CoBaN (P6_3/mmc, #194) / r²SCAN / volume 24.1 Å³/atom
V5K3O14 (P31m, #157) / r2SCAN+U / volume 14.9 Å³/atom; vs experiment: volume 14.72 Å³/atom (100 K, diffraction)
FeYSrO4 (Pmma, #51) / r2SCAN+U / volume 13.9 Å³/atom
Ba4Rb2Si2O9 (C2/m, #12) / r²SCAN / volume 17.3 Å³/atom
LuLiSi2N4 (Pc, #7) / r²SCAN / volume 11.1 Å³/atom
Au2LuLiCl6 (P-1, #2) / r²SCAN / volume 26.3 Å³/atom
Cu2AgCsTe2 (P-1, #2) / r2SCAN+rVV10 / volume 26.5 Å³/atom
U4BiPbN4 (P4/mmm, #123) / r2SCAN+rVV10 / volume 19.2 Å³/atom
K3Ag3As2 (R-3m) / GGA-PBE / volume 28.7 Å³/atom; vs experiment: volume 27.64 Å³/atom (diffraction)
NbLi2O2F (P6_3/mmc, #194) / GGA-PBEsol / volume 9.0 Å³/atom
VNa4O4Cl (I-4, #82) / GGA-PBE / volume 17.2 Å³/atom
RbCsBr2 (R-3m, #166) / r²SCAN / volume 45.1 Å³/atom
Tc2ReO6 (P2_1, #4) / r²SCAN / volume 10.5 Å³/atom
FeMnSr2O6 (Cc, #9) / r2SCAN+U / volume 11.9 Å³/atom
RhBa2H5 (I4mm, #107) / r²SCAN / volume 16.2 Å³/atom
L12 Pt3Tm / GGA-PBE / volume 17.1 Å³/atom; vs experiment: volume 16.48 Å³/atom (diffraction)
VLiRb2Cl6 (R-3m, #166) / r2SCAN+U / volume 25.1 Å³/atom
AcTlSe2 (I4_1/amd, #141) / r2SCANh / volume 33.7 Å³/atom
OsScSr2O6 (C2/m, #12) / HSE / volume 12.7 Å³/atom
OsP4 (P2_1/c, #14) / r²SCAN / volume 15.8 Å³/atom
BaK2Ge4 (R3m, #160) / r²SCAN / volume 33.1 Å³/atom
LiF·2H2O (C2, #5) / r2SCAN+rVV10 / volume 7.6 Å³/atom
SrAc2HfO6 (P21/c) / r²SCAN / volume 16.1 Å³/atom
Co5Y (P6/mmm, #191) / r²SCAN / volume 13.8 Å³/atom; vs experiment: volume 14.02 Å³/atom (diffraction)
CrVO4-type TlPO4 / r2SCAN+rVV10 / volume 12.9 Å³/atom; vs experiment: volume 12.73 Å³/atom (diffraction)
Sr3Ir2O9 (R-3m) / r2SCAN+rVV10 / volume 12.5 Å³/atom
Fe2Pr5B6 (R-3m, #166) / GGA-PBE / volume 16.7 Å³/atom
Mn4ZnS5 (R3m, #160) / r2SCAN+rVV10 / volume 20.7 Å³/atom
Ca3RhO6 (R-3c) / r²SCAN / volume 13.2 Å³/atom
LaLi2Ge2 (I4/mmm, #139) / r²SCAN / volume 20.6 Å³/atom
BeCu2BS4 (I-4, #82) / GGA-PBE / volume 15.2 Å³/atom
NbNiS2 (P6_3mc, #186) / r²SCAN / volume 15.7 Å³/atom